Computed values

[GFN1-xTB (tight binding)] B20 CoSi: mean atomic volume = 11.5 Å³/atom
[DFT-r2SCAN] hexagonal FeTe (remark: doubtful): mean atomic volume = 17.2 Å³/atom [experiment: volume = 17.67 Å³/atom (diffraction)]
[PET-OMAD-S (machine-learned potential)] CsTlNb2O7 (P4/mmm), at 2 GPa: mean atomic volume = 15.0 Å³/atom
[MACE-MPA-0 (machine-learned potential)] HfTa2MoC4 (R3m), -3% uniaxial strain along [1-100]: mean atomic volume = 11.1 Å³/atom
[rev-vdW-DF2] TiSn3S8 (Pm, No. 6): mean atomic volume = 22.2 Å³/atom
[PET-OMat-S (machine-learned potential)] Co2Ni3Si10 (I4/mmm, No. 139), -3% equibiaxial strain in (001): mean atomic volume = 12.8 Å³/atom
[CHGNet 0.3.0 (machine-learned potential)] zinc-blende InP (F-43m), +3% biaxial strain in the (001) plane: mean atomic volume = 26.6 Å³/atom [experiment: unstrained InP (F-43m): volume = 25.27 Å³/atom (diffraction)]
[PW91] NbMn2Al (Fm-3m, No. 225): mean atomic volume = 13.5 Å³/atom